DFT results

Compound & Symmetry & System & Functional & Remark & Result & experimental value \\
\hline
Pt₃Cr₂ & I4/mmm & - & PBEsol & - & transverse speed of sound in a polycrystal 2.907 km/s; elastic Debye temperature 405.0 K & - \\
VCr3B2 & Fmm2 & - & r²SCAN & - & density of states within about 0.4 eV of the Fermi level 0.711 states/eV per atom; highest zone-centre vibration of the computed cell 685.8 cm⁻¹ & - \\
Ba₂HFCl₂ & P4̄m2 & - & PBEsol & - & volume 22.3 Å³ per atom & - \\
tantalum diselenide & R3̄m & strained +1.12% in shear between [11̄00] and [112̄0] & r²SCAN+D3(BJ) & - & density of states within about 0.2 eV of the Fermi level 0.532 states/eV per atom; mean Fermi velocity 5.041 10⁵ m/s; energy relative to the unstrained cell 0.503 meV/atom; shear stress 0.628 GPa & - \\
LiRbBr₂ & Immm & +1.5% uniaxial deformation along [100] & r²SCAN+SOC & - & energy relative to the unstrained cell 0.509 meV/atom; uniaxial stress, positive in tension 0.344 GPa & - \\
YSbO3 & R3m & - & PBEsol & - & bulk modulus 70 GPa & - \\
B₂NP & Pmn2₁ & at 12 GPa & GFN1-xTB (tight binding) & - & volume 8.4 Å³ per atom & - \\
PbSr₄O₅ & I4 & - & r²SCAN & - & formation energy -2.62 eV per atom & - \\
D019 InNi₃ & - & - & r²SCAN & - & density of states within about 0.4 eV of the Fermi level 0.820 states/eV per atom; spin polarisation near the Fermi level -45.77 %; largest spin moment on one atom 0.328 μB & - \\
Ag₇Pd & Fm3̄m & - & GFN1-xTB (tight binding) & - & longitudinal speed of sound in a polycrystal 3.944 km/s; transverse speed of sound in a polycrystal 1.614 km/s; elastic Debye temperature 205.6 K & - \\
beryllium selenide & P4/nmm & - & r²SCAN+D3(BJ) & without LO-TO splitting & highest zone-center phonon 619 cm⁻¹ & BeSe (F-43m): highest zone-centre phonon 501 cm⁻¹ (film, Raman scattering) \\
Ni₂ZrGe & P6₃/mmc & - & r²SCAN & - & formation energy -0.64 eV per atom & - \\
AlGa₂N₃ & I4̄m2 & +0.8% uniaxial deformation along [110] & WC & - & volume 11.2 Å³ per atom & - \\
Ge2STe & Cm & -1% biaxial strain in the (001) plane & HSE06 & - & calculated smallest direct gap 1.045 eV; energy relative to the unstrained cell 0.857 meV/atom; mean in-plane stress, positive in tension -0.543 GPa & - \\
Sc2GaN3 & P-3m1 & - & HSE06 & - & calculated band gap 1.86 eV & - \\
Ag₂MgGeO₄ & I4̄ & - & PBEsol & - & lowest optical phonon at the zone centre (negative if imaginary) 26.99 cm⁻¹ & - \\
Zn₄Cd₂S₃Se₃ & P3m1 & (101̄0)-plane biaxial strain: +0.5% & r²SCAN & without LO-TO splitting & highest zone-center phonon 322 cm⁻¹ & - \\
CBrN & Pmmn & at 2 GPa & LDA & - & volume 16.5 Å³ per atom & - \\
calcium gallate & Fd3̄m & - & r²SCAN & - & formation energy -2.39 eV per atom & - \\
Ga₄Ca₂Sr & Immm & - & HSEsol & - & volume 25.7 Å³ per atom & - \\
AuY₄La & P4/mmm & - & r²SCAN & doubtful & resistivity from phonons at 300 K (in the basal plane) 106.2 μΩ cm; resistivity from phonons at 300 K (along c) 124.2 μΩ cm; electron-phonon coupling constant λ 1.087; electrons' mean free path at 300 K 1.350 nm & - \\
Ga4In2N4SbP & Cm & - & SOGGA & - & formation energy -0.16 eV per atom & - \\
Sn₃Ge₂ & Imm2 & - & PET-OMat-S (machine-learned potential) & - & shear modulus (Hill average) 24.39 GPa; Young's modulus (Hill average) 60.98 GPa; Poisson's ratio (Hill average) 0.250; Vickers hardness (empirical estimate) 3.683 GPa; longitudinal speed of sound in a polycrystal 3.714 km/s; transverse speed of sound in a polycrystal 2.144 km/s & - \\
Ta₂SrBa₃O₉ & P3̄m1 & (0001)-plane biaxial strain: +2% & PBEsol & without LO-TO splitting & highest zone-center phonon 819 cm⁻¹ & - \\
MgHgBe2Te4 & P3m1 & on the lattice of CdHgBe2Te4 & GW (G0W0@HSE06) & - & calculated smallest direct gap 1.923 eV & - \\
AlBN₂ & P3m1 & at 2 GPa & AM05 & - & volume 8.1 Å³ per atom & - \\
CuTi₅ & P4/mmm & - & HSE12s & - & density of states within about 0.2 eV of the Fermi level 0.727 states/eV per atom & - \\
Ga3AlN3As & P3m1 & - & HSE06 & - & calculated band gap 0.00 eV & - \\
Hg₂Cd₂SSe₃ & P3m1 & - & LDA+SOC & without LO-TO splitting & highest zone-center phonon 275 cm⁻¹ & - \\
Zr₅HfC & Cm & - & r²SCAN & - & calculated band gap 0.00 eV & - \\
Mn₃Co₂O₈ & P6₃mc & - & PBEsol & not the ground state & magnetic moment 0.85 μB per atom & - \\
Ba4AsBr4Cl & Immm & - & PBEsol & doubtful & hole mass (harmonic mean over directions) 0.748 m_e & - \\